DFT results

tetragonal CoPt2Ni3Si6 in P4mm, #99 ((001) plane strained biaxially by -0.5%) was studied in SevenNet-l3i5 (machine-learned potential), where its volume equals 12 Å³ per atom. Within DFT-LDA, orthorhombic TiSi2O6 in C222, #21 ((100) plane strained biaxially by +2.4%) is found to have a volume of 16 Å³ per atom. Within optB88-vdW, rhombohedral Ag2TaNbO6 in R-3, #148 (under uniaxial strain of +1% in the [0001] direction) is found to have a hole mass (harmonic mean over directions) of 1.724 m_e. Measurements on Cs2ZrCl6 (Fm-3m) find an optical gap of 4.77 eV (nanostructure, UV-visible absorption onset). Cs2ZrCl6 in Fm-3m was studied in HSE06@PBE, where its computed smallest direct gap equals 5.413 eV. Within DFT-LDA, trigonal InB5N4P2 in P3m1, #156 is found to have an energy of formation of -0.1 eV per atom. trigonal InAlN2 in P3m1, #156 (ε = +1.5% along [0001], all other strain components zero) was studied in DFT-LDA (remark: doubtful), where its mean electronic relative permittivity equals 6.505. Within DFT-LDA, La3Mg in Pm-3m is found to have a volume of 32 Å³ per atom. tetragonal Hf3NbO8 in I-42m, #121 was studied in DFT (PBE), where its lattice constant a equals 5.084 Å, its lattice constant c equals 10.43 Å, its density equals 9.322 g/cm³, its mean distance to the nearest neighbour equals 2.041 Å, its shortest distance from Nb to its first shell of neighbours equals 1.990 Å and its longest distance from Nb to its first shell of neighbours equals 1.990 Å. Within DFT (PBE), Sn4S7Se in R3m (-0.75% uniaxial strain along [1-100]) is found to have a volume of 25 Å³ per atom. orthorhombic Ni3Ag3Sn2 in Pmm2, #25 ((010) plane strained biaxially by +0.5%) was studied in SevenNet-0 (machine-learned potential), where its energy relative to the unstrained cell equals 0.217 meV/atom and its mean in-plane stress, positive in tension equals 0.443 GPa. rhombohedral PbGeSe3 in R3m, #160 (constrained to the PbSiSe3 lattice) was studied in DFT-LDA, where its density of states within about 0.2 eV of the Fermi level equals 0.329 states/eV per atom. Within DFT (r2SCAN), GeSi5 in Cm (+2.4% biaxial strain in the (001) plane) (remark: doubtful) is found to have an energy relative to the unstrained cell of 15.25 meV/atom. Ba2TiSnO6 in Pmm2 (-1.2% biaxial strain in the (100) plane) was studied in DFT (PBE), where its lattice constant a equals 4.144 Å, its lattice constant b equals 8.067 Å, its lattice constant c equals 4.145 Å, its density equals 6.439 g/cm³, its mean distance to the nearest neighbour equals 2.149 Å and its shortest distance from Ba to its first shell of neighbours equals 2.823 Å. In the lab, CsGeI3 (phase not stated) shows a band gap of 1.6 eV (approximate value). Within DFT (PBEsol), cubic CsGeI3 in Pm-3m is found to have a computed band gap of 0.3 eV. An atomically thin sheet of HfTiSe4 was studied in DFT (PBEsol), where its work function equals 5.3 eV. When LuGa3 (Pm-3m) is measured, the volume is 18.11 Å³/atom (diffraction). LuGa3 in Pm-3m was studied in DFT-LDA, where its volume equals 17 Å³ per atom. Within PBE0@PBE, Si2N2O in Cmc21 (+1.2% uniaxial strain along [010]) is found to have a computed smallest direct gap of 7.123 eV. monoclinic TiSiO4 (titanium orthosilicate) in P2, #3 (+3% [100]/[001] shear strain) was studied in DFT (PBEsol), where its energy relative to the unstrained cell equals 0.866 meV/atom and its shear stress equals 0.594 GPa. ScIn3Ga2N6 in Cm (on the lattice of ScIn3Al2N6) was studied in BLYP (remark: doubtful), where its hole mass (harmonic mean over directions) equals 1.268 m_e. Within DFT (PBEsol), VTi3Si4 in Pmmm (+0.5% biaxial strain in the (001) plane) is found to have a lattice constant a of 3.517 Å, a lattice constant b of 4.205 Å, a lattice constant c of 7.485 Å, a density of 4.603 g/cm³, a mean distance to the nearest neighbour of 2.555 Å and a shortest distance from V to its first shell of neighbours of 2.538 Å. Ti7IrSi8 in Pm was studied in DFT (PBE), where its density of states within about 0.4 eV of the Fermi level equals 0.489 states/eV per atom. tetragonal EuNi2As2 in I4/mmm, #139 was studied in SevenNet-0 (machine-learned potential), where its energy of formation equals -0.7 eV per atom. A sheet of MoSe2 (on the lattice of MoS2) was studied in PBE+SOC, where its hole mass (harmonic mean over directions) equals 0.755 m_e. An atomically thin sheet of MoO3 (molybdenum trioxide) was studied in PW91+SOC, where its ionization potential equals 8.6 eV.